PBEsol predicts that Hf2 Rh1 Ru1 (#225) has a volume per atom of 17 A^3/atom.
PBEsol0 predicts that 3R beta-CuCNS (under uniaxial strain of +2% in the [11$\bar{2}$0] direction, other dimensions fixed) has a theoretical direct band gap of 4.321 eV. Measurements on CuCNS (rhombohedral beta-CuCNS, R3m) find a smallest direct gap of 3.84 eV (film, UV-vis absorption).
DD-PBE0 gives barium dioxide (BaO$_{2}$) (#12) (in the unit cell of SrO$_{2}$) a theoretical energy band gap of 4.5 eV.
PET-OMAD-S (machine-learned potential) predicts that SrCaZnTe3 (Cmcm) has a formation enthalpy of -1.2 eV/atom.
rev-vdW-DF2 gives In8SnPb (C2/m) a DOS within ~0.4 eV of E$_{F}$ of 0.469 states/eV per atom.
PBEsol predicts that Cr1 Ni5 (#65) has a mass density of 9.133 g/cc, a mean nearest-neighbour (NN) spacing of 2.433 Å, a cell length a of 3.469 Å, a lattice parameter b of 10.39 Å, a unit-cell parameter c of 3.484 Å and a mean bond length between the Cr site and its 12 nearest neighbours of 2.445 Å.
PBEsol predicts that KLa2NbO6 (C2/m) (+1.5% biaxial strain in the (010) plane) has a volume per atom of 16 A^3/atom.
AM05 predicts that Al4 As4 In1 Sb1 (#44) has a volume per atom of 25 A^3/atom.
HSE06 gives Rb2HfCl2I4 (C2/m) (+1% uniaxial strain along [100]) a volume per atom of 41 A^3/atom.
r2SCAN gives Li2CdF6 (Fm-3m) (remark: without LO-TO splitting) a top zone-centre optical mode of 530 cm⁻¹.
LDA predicts that Ag1 Ga1 Hg2 (#160) has a DOS within ~0.2 eV of E$_{F}$ of 0.287 states/eV per atom and a mean Fermi speed of 9.370 10⁵ m/s.
LC-ωPBE predicts that aluminum orthotantalate (AlTaO$_{4}$) (#216) has a theoretical direct band gap of 11.81 eV.
HSE06 gives Ni1 O6 Zn5 (#12) ([100], [010] shear strain component = +3%) a mean nearest-neighbour (NN) spacing of 2.105 Å, a smallest first-neighbour distance of oxygen of 2.099 Å and a first-shell O bond distance (max.) of 2.178 Å.
evGW0@r2SCAN gives Ca2 Ge1 Se4 Sn1 (#10) a theoretical direct band gap of 1.677 eV.
BLYP predicts that Ge4 Se2 Sn1 Te3 (#8) (remark: doubtful: the gap is so narrow that the bands may be inverted) has an effective mass of electrons of 0.11 m_e.
MS-PBEl predicts that silver aluminium oxide (AgAlO$_{2}$) (#194) (uniaxially strained by +3% along [0001]) has a volume per atom of 11 A^3/atom. In the lab, unstrained AgAlO2 (P63/mmc) shows a volume of 11.09 Å³/atom (diffraction).